Computed values

Formula, Space group, Case, Functional, Remark, Result, expt.
VOs₂Be, "Fm-3m, No. 225", -, r2SCAN, -, net moment 0.00 μB per atom, -
Ba2Ca(O2)3, C2/c, -, r2SCAN+rVV10, -, density 5.05 g/cm³; cohesive energy 4.79 eV/atom, -
"Si: silicon with 3 Si added, in charge state +2, structure d388e3", -, -, our DFT code (PBEsol), -, energy from the start -0.75 eV, -
"GaSb:Cd (N_Cd = 10^19 cm⁻³, T_growth = 525 °C, anion share = 0.91)", -, -, HSE (33% exact exchange) with PBEsol spin-orbit shift, -, acceptor level 0.0128 eV, -
sulvanite-type Cu₃TaS₄, -, -, DD-r2SCANH with spin-orbit coupling, -, calculated band gap 3.15 eV, band gap 2.75 eV (sulvanite)
NiRhBi6, C2/m, -, r2SCAN, -, energy of formation -0.07 eV per atom, -
C-face 3C-SiC(111) terminated with 2/3 ML NC and 1/3 ML As under +3% strain, -, -, our DFT code (LDA), counted from the hydrogen-terminated face, added surface stress -6.28 N/m, -
Th16As2O29, I-42m, temperature: 300, "PET-MAD, anharmonic (SCPH), on a structure that the potential relaxed and DFT didn't", -, "lowest static frequency in the superlattice at 300 K by SCPH in a learned potential -50 cm⁻¹; static frequency of the softest mode that doubles the cell at 300 K by SCPH in a learned potential -50 cm⁻¹; static frequency of the lowest optical mode at Γ, if it's polar, at 300 K by SCPH in a learned potential -32 cm⁻¹; anharmonicity σ, with zero-point motion, at 300 K by SCPH in a learned potential 0.35; anharmonicity σ, without zero-point motion, at 300 K by SCPH in a learned potential 0.34", -
B2 YZn, Pm-3m, -, r2SCAN+rVV10, -, density 5.72 g/cm³; energy above competing phases -22 meV/atom; cohesive energy 3.40 eV/atom; states at Fermi level 0.96 per eV per atom, -
Rb2PtBr4, P4/mmm, -, "the study of doping limits (r2SCAN+rVV10, against HSE06's band edges)", -, p-type doping limit above the valence-band top 0.55 eV; n-type doping limit below the conduction-band bottom 0.96 eV; lower doping limit 0.55 eV, -
CsKSi₂H₆, "R-3m, No. 166", -, "r2SCAN+U ΔSCF estimate, scaled to measurement", -, estimated energy of Eu²⁺'s lowest 4f-5d absorption 2.70 eV, -
SrNI, C2/m, -, vdW-DF-cx, -, energy of formation -1.12 eV per atom, -
"Cu: the Cu(111) surface with 2 C and 3 O added, structure 5b64f4", -, -, our DFT code (PBEsol), -, energy from the start -0.90 eV, -
O on a fourfold site next to Nb and Si in HfO₂ at a relative chemical potential Δμ(O) of −3 eV, -, -, "VASP (PBEsol, Makov-Payne)", -, depth of the first electron 0.909 eV; optical depth of the first electron 1.58 eV; correlation energy U 0.467 eV; binding energy 0.131 eV, -
VNiB, "Cmcm, No. 63", (010) facet, RPBE, -, adsorption energy of C by RPBE 1.34 eV; adsorption energy of O by RPBE -0.60 eV; adsorption energy of C less that of O by RPBE 1.95 eV, -
Si–Si dimer with its dangling bonds capped by –H (left) and –CCH (right) under an applied strain of −0.5%, -, -, r2SCAN ΔSCF with a full core hole, -, Si 2p shift of the left atom 0.24 eV; Si 2p shift of the right atom 0.52 eV, -
AlB2N3, P-62m, -, r2SCAN+D4, -, volume 11.9 Å³ per atom, -
K₂Zn₃S₄, "P-4m2, No. 115", -, HSE06, -, calculated band gap 2.88 eV, "K2Zn3S4 (P2/c): band gap 3.7 eV (powder, diffuse reflectance)"
Pd₂PtSn₃, "P6₃/mcm, No. 193", (10-10) facet, RPBE, -, adsorption energy of C by RPBE 4.33 eV; adsorption energy of CH3 by RPBE 0.96 eV; adsorption energy of C less that of CH3 by RPBE 3.37 eV, -
Cu₂Zn₂S₃, "Cm, No. 8", -, r2SCAN, -, volume 18.7 Å³ per atom, -
ZnGeP₂S₆, "P-31c, No. 163", -, r2SCAN, -, density 2.96 g/cm³; energy above competing phases 49 meV/atom; cohesive energy 3.36 eV/atom, -
CdAs₂O₆, "P-31m, No. 162", -, r2SCAN, -, density 5.97 g/cm³; energy above competing phases -70 meV/atom; cohesive energy 4.06 eV/atom, -
SrGdPt₂, "Pmmn, No. 59", interstitial hydrogen (Hᵢ), r2SCAN, -, binding energy of one added H atom 0.37 eV; volume that one added H atom takes up 5.9 Å³; change of the cell's net moment with one H atom added 0.00 μB, -
Tc4NiC2, C2/m, -, r2SCAN, -, volume 11.4 Å³ per atom, -